Simulation summary

r2SCAN+rVV10 run on rhombohedral HfNb6Cl18 (R-3) finished: electron mass (in the ab plane) = 16 m_e, electron mass (along c) = 16 m_e
r²SCAN run on tetragonal Sr5Au2O8 (I4/mmm) finished: r2SCAN gap without the coupling = 1.73 eV
r²SCAN run on SrPbGeO5 (C2/c) finished: electron mass (at 18° from the normal to the bc plane) = 0.45 m_e, electron mass (across that direction) = 0.40 m_e
r²SCAN run on tetragonal Ca2Ir4ZnGa3 (P-4m2) finished: mean Bader charge (Ca) = 1.46 e, mean Bader charge (Ir) = -1.18 e, mean Bader charge (Zn) = 0.35 e, mean Bader charge (Ga) = 0.48 e
r2SCAN+rVV10 run on Li4I3Br (Pmn21) finished: nearest neighbours (Li–Br) = 2.52 Å, nearest neighbours (Li–I) = 2.74 Å
r2SCAN+rVV10 run on trigonal BaMg5Bi4 (P-3m1) finished: bulk over shear modulus = 2.13, longitudinal sound speed = 3.28 km/s, transverse sound speed = 1.76 km/s, mean sound speed = 1.97 km/s, Debye temperature = 187 K, minimum lattice thermal conductivity = 0.39 W/(m K)
r²SCAN run on trigonal Mg2Rh3Te (P-3m1) finished: unscreened plasma energy of free electrons = 3.51 eV, least unscreened plasma energy over polarisations = 3.43 eV, lowest plasmon = 17.66 eV, sunlight absorbed by an opaque piece = 45 %, daylight through a 10 nm film = 25 %, width of hyperbolic range = 0.00 eV
r²SCAN run on tetragonal Na2Fe2OSe2 (I4/mmm) finished: largest spin moment within a sphere = 3.22 μB, best other order less best altermagnet = -51 meV per magnetic atom [observed: ordered moment 3 μB (powder, for Fe, 57Fe Mössbauer hyperfine field extrapolated to 0 K)]
r2SCAN+U+rVV10 run on monoclinic Cu2VBr6 (C2/c) finished: mean Bader charge (Cu) = 0.67 e, mean Bader charge (V) = 1.63 e, mean Bader charge (Br) = -0.49 e
r²SCAN run on orthorhombic Sr2RhCu (Amm2) finished: resistivity times mean free path along worst axis = 66.6 ×10⁻¹⁶ Ω m²
r²SCAN run on orthorhombic SrAuO2 (Pmma) finished: absorption of a small sphere in water (400 to 700 nm) = 26 μm²/μm³, absorption of a small sphere in water (700 to 1350 nm) = 0.42 μm²/μm³
r2SCAN+U shifted to the HSE06 gap run on tetragonal chromium oxytrifluoride (P4_1) finished: onset of direct absorption at 1 per μm = 4.05 eV, calculated onset above band gap = 0.11 eV, onset of direct absorption at 10 per μm = 4.14 eV, direct absorption at 589 nm = 0.00 per μm, efficiency of an ideal solar cell 0.5 μm thick by direct absorption = 0.0 %
r²SCAN run on hexagonal MoCrP (P-62m) (remark: metallic, and in good metals electrons carry most of the heat) finished: bulk over shear modulus = 2.44, longitudinal sound speed = 6.49 km/s, transverse sound speed = 3.34 km/s, mean sound speed = 3.74 km/s, Debye temperature = 473 K, minimum lattice thermal conductivity = 1.3 W/(m K)
r2SCAN shifted to the HSE06 gap run on orthorhombic Sr2TaO3N (Cmcm) finished: refractive index at long wavelengths = 2.20, electronic permittivity = 4.85, refractive index at 589 nm = 2.38, birefringence at long wavelengths = 0.263, birefringence at 589 nm = 0.608, onset of direct absorption at 1 per μm = 2.01 eV
r2SCAN+rVV10 run on tetragonal LaSn2Sb (P4/mmm) finished: unscreened plasma energy of free electrons = 7.19 eV, least unscreened plasma energy over polarisations = 6.49 eV, lowest plasmon = 13.81 eV, plasmonic quality −ε1/ε2 at 633 nm = 0.69, sunlight absorbed by an opaque piece = 26 %, daylight through a 10 nm film = 21 %
r2SCAN+rVV10 shifted to the HSE06 gap run on monoclinic BaAuSbTe3 (P2_1/m) finished: refractive index at long wavelengths = 3.69, electronic permittivity = 13.6, refractive index at 589 nm = 4.96, birefringence at long wavelengths = 0.303, birefringence at 589 nm = 1.059, onset of direct absorption at 1 per μm = 1.34 eV